{"compound": "BaSrLaBiO6", "space_group": "P-1, no. 2", "method": "r2SCAN", "E_f [eV atom⁻¹]": -2.59}
{"compound": "HoFe2B2", "space_group": "I4/mmm, no. 139", "method": "r2SCAN", "volume [Å³ per atom]": 11.6}
{"compound": "NaCoAs", "space_group": "P4/nmm, no. 129", "method": "LDA", "bulk modulus B0 [GPa]": 54}
{"compound": "Sc2In4O9", "space_group": "P-3c1", "method": "HSE06, on the structure from r2SCANh", "ion-clamped dielectric constant from the HSE06 hybrid functional": 4.05}
{"compound": "C6O3N6", "space_group": "P21", "system": "(010) surface", "method": "r2SCAN+rVV10", "specific surface energy [J/m2]": 0.16}
{"compound": "Sc8N5", "space_group": "R-3m, no. 166", "method": "r2SCAN", "lowest principal value of ρe-ph at 300 K from r2SCAN with any correction for spin-orbit interaction [uOhm cm]": 24.46}
{"compound": "Cs2Te5", "space_group": "Cmcm, no. 63", "method": "HSEsol", "calculated electronic band gap [eV]": 0.91}
{"compound": "LiPd", "space_group": "P-6m2, no. 187", "method": "r2SCAN", "e-ph-limited resistivity at 300 K, minimised over current direction [uOhm cm]": 2.23}
{"compound": "Te2O5", "space_group": "P21, no. 4", "system": "(100) surface", "method": "r2SCAN+rVV10", "specific surface energy [J/m2]": 0.92}
{"compound": "Cu2In2SiS6", "space_group": "C2, no. 5", "method": "r2SCAN", "mass per unit volume [g/cc]": 4.07, "signed distance to the hull of all other phases (positive above) [meV per atom]": 10, "cohesive energy [eV atom⁻¹]": 3.85, "lab value": "Cu2In2SiS6 (monoclinic): density 4.2342 g/cm³ (X-ray density)"}
{"compound": "MnFe6Ga6", "space_group": "Immm, no. 71", "method": "r2SCAN", "E_f [eV atom⁻¹]": -0.15}
{"compound": "Lu2GeO5", "space_group": "C2/c, no. 15", "method": "r2SCAN", "G-modulus [GPa]": 55, "E [GPa]": 136}
{"compound": "As2P3Se9", "space_group": "P21/c, no. 14", "method": "r2SCAN+rVV10", "volume [Å³ per atom]": 25.6}
{"compound": "Tb6RhCd5", "space_group": "Immm, no. 71", "system": "(123) surface", "method": "r2SCAN", "specific surface energy [J/m2]": 1.05}
{"compound": "Y3GaO6", "space_group": "Cmc21, no. 36", "method": "HSE06", "calculated smallest direct band-gap energy Eg,dir [eV]": 5.60, "calculated E_gap with SO coupling [eV]": 5.48, "mass per unit volume [g/cc]": 5.44, "signed distance to the hull of all other phases (positive above) [meV per atom]": 6, "lab value": "band gap 5.49 eV (powder, UV-visible absorption)"}
{"compound": "MnCo5", "space_group": "P-3m1, no. 164", "method": "r2SCAN", "bulk modulus B0 [GPa]": 188}
{"compound": "Ni7Ge3", "space_group": "C2/m, no. 12", "method": "isotropic Eliashberg theory in r2SCAN", "superconducting Tc within the isotropic approximation to Eliashberg theory [K]": 0.0}
{"compound": "BaZnOS", "space_group": "Cmcm", "method": "Meep, on r2SCAN with the gap of HSE06", "metalens zone efficiency at 532 nm [%]": 39.3}
{"compound": "InSnO2", "space_group": "R-3m, no. 166", "method": "r2SCAN", "bulk modulus B0 [GPa]": 121}
{"compound": "LiCa3OsO6", "space_group": "R-3c", "method": "r2SCAN", "calculated electronic band gap [eV]": 1.47}
{"compound": "PdAuO2", "space_group": "C2/m, no. 12", "method": "r2SCAN", "total magnetic moment per atom [μB/atom]": 0.00}
{"compound": "CaHfF6", "space_group": "Fm-3m, no. 225", "method": "r2SCAN", "volume [Å³ per atom]": 19.2}
{"compound": "Sr2CuN2", "space_group": "I4/mmm, no. 139", "method": "r2SCAN", "remark": "the magnetic order is undecided", "maximum local moment m_max [Bohr magnetons]": 0.28, "saturation magnetic polarisation Js [T]": 0.13, "magnitude of the spin polarization at the Fermi level [%]": 99, "energy by which FM order is favored over the best competing order [meV per magnetic atom]": 4}
{"compound": "Y4ZnSi3", "space_group": "Pmm2, no. 25", "method": "r2SCAN", "remark": "the magnetic order is undecided", "maximum local moment m_max [Bohr magnetons]": 0.12, "saturation magnetic polarisation Js [T]": 0.06, "magnitude of the spin polarization at the Fermi level [%]": 17}